r2SCAN+D3(BJ)-ATM run on AgCuAl2S4 (I-42m) finished: volume = 19 Å3/atom
GFN1-xTB (tight binding) run on Pb4STe3 (P-1) finished: volume = 28 Å3/atom
r2SCAN run on LaPdAuSn2 (P4/nmm) finished: volume = 23 Å3/atom
MS1 run on SrS2O (Aea2) finished: volume = 24 Å3/atom
vdW-DF-cx run on ScClI2 (C2/m) finished: volume = 35 Å3/atom
PBEsol run on CaTi2N3 (Immm) finished: volume = 12 Å3/atom
WC run on ZnAlSbTe (Cm) finished: volume = 29 Å3/atom
r2SCAN run on Sc5PtIn4 (P4/mmm) finished: volume = 21 Å3/atom
PBEsol run on NbMo6 (C2/m) finished: volume = 16 Å3/atom
HSE06 run on LuTaO4 (C2/m) finished: volume = 15 Å3/atom [lab value: LuTaO4 (P2/c): volume = 11.92 Å³/atom (diffraction)]
PET-OMAD-S (machine-learned potential) run on Ta2WPt (Ama2) finished: volume = 16 Å3/atom
PBEsol run on ordered FrCl0.4I0.6 (C2/m) finished: volume = 52 Å3/atom
SevenNet-0 (machine-learned potential) run on Ru2RhCoAl4 (R3m) finished: volume = 13 Å3/atom
MACE-MPA-0 (machine-learned potential) run on Sr2Bi2O4BrCl (Pm) finished: volume = 23 Å3/atom
EAM (force field) run on AgCu (Cmmm) finished: volume = 15 Å3/atom
LDA run on KClF2 (R-3m) finished: volume = 21 Å3/atom